PBEsol run on AuRhO2 (space group #194) finished: theoretical band gap = 0.35 eV
HSE06 run on ordered Cs2CaTe0.5S1.5 (space group #8) finished: theoretical band gap = 3.21 eV
LAK run on KTlAu2Te2 (space group #12) finished: theoretical band gap = 0.00 eV
SCAN+rVV10 run on In2ZrF6 (space group #12), uniaxial [100] strain of -2% finished: theoretical band gap = 2.94 eV
HSE06 run on Ba2SrZn (space group #35) finished: theoretical band gap = 0.00 eV
HSE06 run on MgRh2NiC (space group P4/mmm), -2.4% biaxial strain in the (110) plane finished: theoretical band gap = 0.00 eV
HSE06 run on NaAuPbTe2 (space group #13) finished: theoretical band gap = 1.54 eV
HSE06 run on Pt4BP (space group #123) finished: theoretical band gap = 0.00 eV
PBEsol run on SrAl4 (space group #139) finished: theoretical band gap = 0.00 eV
optB88-vdW run on ordered TiS1.25Se0.75 (space group #6), with the lattice vectors of Zr4S5Se3 (remark: doubtful: a control may not isolate what it is meant to, or may not be quite as described) finished: theoretical band gap = 0.40 eV
BEEF-vdW run on Sb2OSTe (space group #12) finished: theoretical band gap = 0.71 eV
r2SCAN+SOC run on ordered Sr1.75Ca0.25N (space group #160) finished: theoretical band gap = 0.00 eV
LDA run on Al2B6N5P3 (space group #156) finished: theoretical band gap = 0.23 eV
LDA run on AlB3N4 (space group #215), uniaxial [110] strain of -1% finished: theoretical band gap = 3.41 eV
HSE06 run on Ba2LaNbO6 (space group #12), uniaxial [100] strain of +2% finished: theoretical band gap = 4.62 eV
MS0 run on CuAgBr2 (space group #115) finished: theoretical band gap = 0.70 eV
HSE06 run on InGa3AlN5 (space group R3m), -0.8% biaxial strain in the (0001) plane finished: theoretical band gap = 1.96 eV
M06-SX run on chalcopyrite magnesium silicon phosphide, +3% axial strain along [100] at fixed cross-section finished: theoretical band gap = 1.99 eV [experiment: unstrained MgSiP2 (chalcopyrite, I-42d): band gap 2.34 eV (UV-vis-NIR transmittance)]
r2SCAN+SOC run on Nb4CN (space group #164) finished: theoretical band gap = 0.00 eV
evGW0@PBEsol run on ordered Ga0.5Al0.5N (space group #59) finished: theoretical band gap = 3.65 eV
PBEsol run on ordered Sr0.75Ca0.25AuSb (space group #42) finished: theoretical band gap = 0.00 eV
LDA run on In4TeN3 (space group Pm-3m) finished: theoretical band gap = 0.00 eV
DD-PBE0 run on Mg4ZnO5 (space group Immm), -1% biaxial strain in the (010) plane finished: theoretical band gap = 6.41 eV
HSE06 run on Pb4CdS3Se2 (space group I4mm) finished: theoretical band gap = 0.77 eV
PBEsol run on MgSbS2Br (space group C2/m) finished: theoretical band gap = 1.88 eV
LDA run on HfNbSiN (space group R3m) finished: theoretical band gap = 0.00 eV
HSE06 run on ordered TiSe0.5S0.5 (space group #74) (remark: doubtful: it relaxed to a cell whose proportions differ from the given one's by over 8%) finished: theoretical band gap = 0.00 eV
PBEsol run on Al2BP3 (space group P3m1), -1.5% biaxial strain in the (0001) plane, other dimensions held finished: theoretical band gap = 0.64 eV
r2SCAN+SOC run on TiInSb (space group #129) finished: theoretical band gap = 0.00 eV
PBEsol run on ZrCu2Sn (space group #194) finished: theoretical band gap = 0.00 eV
r2SCAN+SOC run on In2GaPSb2 (space group #156), with the lattice vectors of In2GaAsSb2 finished: theoretical band gap = 0.00 eV
r2SCAN-L run on InAl2N3 (space group #156), uniaxial [0001] strain of -2% finished: theoretical band gap = 1.49 eV